r2SCAN predicts that monoclinic ZrSnSe$_4$ (P2/m) (biaxial ε$_∥$ = -1.5%, (100) plane) (remark: doubtful: the k-mesh, or the interpolation on it, may be too coarse) has a N(E) within ~0.2 eV of E$_F$ of 0.176 states/eV per atom.

r2SCAN+rVV10 predicts that Nb2CN (P3m1) (+3% biaxial strain in the (0001) plane) has a N(E) within ~0.2 eV of E$_F$ of 0.552 states/eV per atom and a mean magnitude of the group velocity on the Fermi surface of 4.660 10⁵ m/s.

vdW-DF-C09 predicts that SnHgS2 (P4/mmm) has a N(E) within ~0.2 eV of E$_F$ of 0.217 states/eV per atom.

PBEsol gives orthorhombic Ba$_2$CoVO$_6$ (Pmm2) a N(E) within ~0.2 eV of E$_F$ of 0.274 states/eV per atom, a near-E$_F$ spin polarization of -55.33 % and a largest single-site spin moment (m$_{max}$) of 2.192 Bohr magnetons.

r2SCAN+rVV10 predicts that orthorhombic MgGa$_2$As$_2$ (Cmmm) (remark: doubtful: the k-mesh, or the interpolation on it, may be too coarse) has a N(E) within ~0.2 eV of E$_F$ of 0.368 states/eV per atom.

LAK predicts that TiMoAlC (P-6m2) has a N(E) within ~0.2 eV of E$_F$ of 0.499 states/eV per atom.

PW91 gives rhombohedral GaBSb$_2$ (R3m) (remark: doubtful) a N(E) within ~0.2 eV of E$_F$ of 0.045 states/eV per atom.

LDA (VWN) gives ReVS2Se2 (No. 156) (under 1.5 GPa) a N(E) within ~0.2 eV of E$_F$ of 0.839 states/eV per atom.

PBEsol predicts that ZrNi3GeSi3 (Pm) has a N(E) within ~0.2 eV of E$_F$ of 0.383 states/eV per atom.

LDA gives tetragonal Cu$_2$NI (I$\bar{4}$m2) (under 4 GPa pressure) a N(E) within ~0.2 eV of E$_F$ of 0.652 states/eV per atom and a mean magnitude of the group velocity on the Fermi surface of 3.611 10⁵ m/s.

WC gives rhombohedral Sc$_2$Nb$_2$CN$_3$ (R$\bar{3}$m) a N(E) within ~0.2 eV of E$_F$ of 0.324 states/eV per atom.

PW91 predicts that TiAg (Pm-3m) has a N(E) within ~0.2 eV of E$_F$ of 0.880 states/eV per atom, a mean magnitude of the group velocity on the Fermi surface of 2.974 10⁵ m/s, a near-E$_F$ spin polarization of 11.68 % and a largest single-site spin moment (m$_{max}$) of 0.974 Bohr magnetons.

LDA (VWN) predicts that FeB-type titanium monosilicide (Pnma) has a N(E) within ~0.2 eV of E$_F$ of 0.320 states/eV per atom.

LDA gives hexagonal WPb$_2$ (P6$_2$22) a N(E) within ~0.2 eV of E$_F$ of 0.702 states/eV per atom.

LAK gives orthorhombic Hf$_2$ZrC$_3$ (Immm) a N(E) within ~0.2 eV of E$_F$ of 0.114 states/eV per atom.

In the lab, LaMnSi2 (Cmcm) shows an ordered moment of 2.07 μB (for Mn, 2 K, neutron powder diffraction). SCAN gives LaMnSi2 (Cmcm) a N(E) within ~0.2 eV of E$_F$ of 0.284 states/eV per atom, a near-E$_F$ spin polarization of -9.70 % and a largest single-site spin moment (m$_{max}$) of 2.231 Bohr magnetons.

r2SCAN gives rhombohedral Hf$_4$ZrC$_4$O (R3m) (+1.6% axial strain in the [1$\bar{1}$00] direction) a N(E) within ~0.2 eV of E$_F$ of 0.279 states/eV per atom.

r2SCAN gives Ag2In (P63/mmc) a N(E) within ~0.2 eV of E$_F$ of 0.232 states/eV per atom.

vdW-DF-cx predicts that orthorhombic MnPtTe$_2$ (Pmma) (+1% axial strain in the [100] direction) has a N(E) within ~0.2 eV of E$_F$ of 0.666 states/eV per atom, a near-E$_F$ spin polarization of -17.00 % and a largest single-site spin moment (m$_{max}$) of 3.219 Bohr magnetons.

PBE predicts that tetragonal Sb$_2$S$_2$Te (I4/mmm) (under 3 GPa pressure) (remark: doubtful) has a N(E) within ~0.2 eV of E$_F$ of 0.125 states/eV per atom.

PBE gives cubic germanium (Ia$\bar{3}$) a N(E) within ~0.2 eV of E$_F$ of 0.198 states/eV per atom and an energy relative to the lonsdaleite phase of 120.8 meV per atom.

PBEsol predicts that hexagonal Mn$_6$IrPd (P$\bar{6}$m2) (-0.8% axial strain in the [0001] direction) has a N(E) within ~0.2 eV of E$_F$ of 0.742 states/eV per atom.

As measured, Al (Fm-3m) has a shear modulus of 26.2 GPa (fcc, 99.996 mass% purity), a Young's modulus of 70.3 GPa (99% purity), a C11 of 112 GPa (single crystal, 293 K) and a C12 of 61.3 GPa (cubic, single crystal, 298 K). PBE gives Al (Fm-3m) a N(E) within ~0.2 eV of E$_F$ of 0.388 states/eV per atom, a mean magnitude of the group velocity on the Fermi surface of 14.99 10⁵ m/s, a shear modulus (VRH average) of 32.38 GPa, a VRH Young's modulus of 85.38 GPa, an elastic stiffness constant C$_{11}$ of 115.2 GPa and an elastic stiffness constant C$_{12}$ of 60.07 GPa.

PBEsol predicts that Mo2Ru3 (P-3m1) (at 5 GPa) has a N(E) within ~0.2 eV of E$_F$ of 0.964 states/eV per atom.